DFT results

1. CSi4 [I-4m2]: PET-MAD-S 1.6 (machine-learned potential) atomic volume 15.6 A^3/atom
2. NaInGa4Se8 [P-42m], on the lattice of CuInGa4Se8: PBEsol0 calculated smallest direct gap 2.372 eV
3. CdSn3S4 [R-3m]: PET-OMAD-S (machine-learned potential) atomic volume 22.6 A^3/atom
4. Ge2Ga2S5 [P-3m1]: TM average DOS within approximately ±0.2 eV of the Fermi level 0.106 states/eV per atom
5. Sn2SeTe [Pmn21]: TASK calculated energy gap 0.96 eV
6. Au2Ag3 [I4/mmm]: MS-PBEl formation energy -0.06 eV atom⁻¹
7. Sb4Te3 [R-3m]: rev-vdW-DF2 formation energy -0.09 eV atom⁻¹
8. AgNCO [Cm]: r²SCAN+rVV10 atomic volume 13.7 A^3/atom
9. fcc Pd: PET-MAD-S 1.6 (machine-learned potential) B0 174 GPa; vs measured: bulk modulus 195 GPa (fcc, 0 K)
10. MnZn [P4/mmm]: TPSS atomic volume 12.8 A^3/atom; vs measured: MnZn (Pm-3m): volume 14.47 Å³/atom (diffraction)
11. Ru4CuNi [P3m1]: HSE06 hybrid DFT calculated energy gap 0.00 eV
12. In [Im-3m]: DFT-LDA atomic volume 25.2 A^3/atom; vs measured: In (I4/mmm): volume 25.49 Å³/atom (diffraction)
13. Cs2TlPO4 [Imm2]: MGGAC effective mass of electrons 0.96 m_e
14. PdNi2 [C2/m]: EAM (force field) VRH shear modulus G 49.18 GPa, Hill Young's modulus EH 132.8 GPa, Hill-averaged Poisson ratio 0.350, aggregate compressional wave velocity VP 4.623 km s⁻¹, polycrystalline transverse sound velocity 2.220 km s⁻¹, θD from elastic constants 320.9 K
15. Na2FeSnSe4 [I-4]: MACE-MPA-0 (machine-learned potential) (remark: not the ground state) B0 23 GPa
16. Na2IrBr6 [Fm-3m]: DFT (PBEsol) average DOS within approximately ±0.2 eV of the Fermi level 0.741 states/eV per atom
17. KAgHgS2 [C2/m], +3% biaxial strain in the (010) plane: r2SCAN meta-GGA effective mass of electrons 0.23 m_e
18. Ba2Cu2PAs [P-6m2], +3% (10-10) biaxial strain: PET-OMAD-S (machine-learned potential) atomic volume 24.5 A^3/atom
19. NbCo4Pt [F-43m], +3% (001) biaxial strain: DFT-LDA average DOS within approximately ±0.2 eV of the Fermi level 1.693 states/eV per atom, spin polarisation of the electronic states near the Fermi level -62.40 %, maximum site-projected spin moment 1.045 μ_B, E_MAE (easy axis > 0) 0.209 meV per atom, MAE density (easy axis if positive) 2.784 MJ/m³, orbital magnetic moment of the most magnetic element 0.051 μ_B
20. TaCo2In [P4/mmm]: DFT (PBEsol) length of lattice vector a 3.084 angstrom, lattice parameter c 6.021 angstrom, ρ_calc 12.00 g cm⁻³, average nearest-neighbour interatomic distance 2.606 angstrom
21. Be2Sn2P3Sb [C2]: PET-OMAD-S (machine-learned potential) B0 68 GPa
22. Ca3LaS4 [Cmmm]: r2SCAN meta-GGA atomic volume 23.8 A^3/atom
23. NpSi2 [C2/c], +3% biaxial strain in the (001) plane: HSE06 hybrid DFT (remark: doubtful: the result may have an error that comes from the set-up or the analysis) maximum site-projected spin moment 3.645 μ_B
24. ordered K0.25Na0.75I [Cmmm]: DFT (PBEsol) ρ_calc 3.616 g cm⁻³, average nearest-neighbour interatomic distance 3.228 angstrom, length of lattice vector a 9.307 angstrom, lattice constant b 13.12 angstrom, lattice parameter c 4.629 angstrom, ⟨d⟩ from the Na site to its 6 NNs 3.247 angstrom